First-principles data

NbWCo2 [C2/m]
functional: r2SCAN
calculated bandgap: 0.00 eV

BiOsO4 [P-1]
functional: HSE06
calculated bandgap: 1.78 eV

KCr3MnH12 [P1]
functional: HSE06
calculated bandgap: 1.73 eV

Ge2MoO6 [Pbcn]
functional: HSE06
calculated bandgap: 1.64 eV

TlRuO3 [P-31c]
functional: r2SCAN
calculated bandgap: 0.73 eV

LiBa4GaSb4 [I222]
functional: HSE06 with spin-orbit coupling
calculated bandgap: 0.66 eV

FeNbTe [F-43m]
functional: r²SCAN+rVV10
calculated bandgap: 0.00 eV

CuW2O6 [P-1]
functional: r2SCAN
calculated bandgap: 0.00 eV

CoNi2P [P4/nmm]
functional: r²SCAN+rVV10
calculated bandgap: 0.00 eV

LiY [P-3m1]
functional: r2SCAN
calculated bandgap: 0.00 eV

MgZn2O3 [Cmc21]
functional: r2SCAN
calculated bandgap: 2.19 eV
measured: MgZn2O3 (alloy, P63mc): band gap 3.99 eV (film, optical transmission)

LuScAl2O6 [Pmc21]
functional: DD-r²SCANH with spin-orbit coupling
calculated bandgap: 7.53 eV

Tl6Se2S [P31m]
functional: HSE06+D3
calculated bandgap: 1.05 eV

CrTi2O7 [P-1]
functional: r²SCAN+rVV10
calculated bandgap: 2.34 eV

Li2RuNbO6 [R-3]
functional: HSE06
calculated bandgap: 2.55 eV

Zn4MoN4 [Pmn21]
functional: r2SCAN
calculated bandgap: 0.00 eV

cubic antimony(III) oxide
functional: HSE06
calculated bandgap: 4.14 eV
measured: band gap 4.2 eV (senarmontite)

manganese monoxide [I-4m2]
functional: r²SCAN+U
calculated bandgap: 0.91 eV
measured: MnO (Fm-3m): band gap 3.9 eV

LuCuO3 [P21212]
functional: r²SCAN+U
calculated bandgap: 0.39 eV

MgZnMo2N4 [R3m]
functional: HSE06
calculated bandgap: 0.42 eV

Rb5K4Pt2C4I5 [C2/m]
functional: rev-vdW-DF2
calculated bandgap: 1.04 eV

Zn2SnSiN4 [P42/nnm]
functional: r²SCAN+rVV10
calculated bandgap: 0.14 eV

KBaBi2MnFe3O10 [Imm2]
functional: r2SCAN
calculated bandgap: 0.54 eV

RbNaS2 [P-62m]
functional: GW (G0W0 from HSE06)
calculated bandgap: 3.93 eV

NaAgF2 [P63/mmc]
functional: HSE06
calculated bandgap: 3.48 eV

Al3O5 [P-1]
functional: r2SCAN
calculated bandgap: 2.40 eV

ramsdellite manganese dioxide [Pnma]
functional: HSE06
calculated bandgap: 3.07 eV
measured: MnO2 (β): band gap 0.26 eV (thermal gap from intrinsic conduction, intrinsic conductivity vs temperature)

Ba3IrO6 [I4/m]
functional: HSE06
calculated bandgap: 2.00 eV

K2ZrCl3F3 [P-3]
functional: r2SCAN
calculated bandgap: 5.07 eV

Ni3GeO5 [P21]
functional: r²SCAN+U
calculated bandgap: 1.67 eV

claudetite (arsenic(III) oxide) [P21/c]
functional: HSE06+D3
calculated bandgap: 5.04 eV
measured: band gap 4.0 eV (monoclinic)

ScRhCu2 [Pma2]
functional: r2SCAN
calculated bandgap: 0.00 eV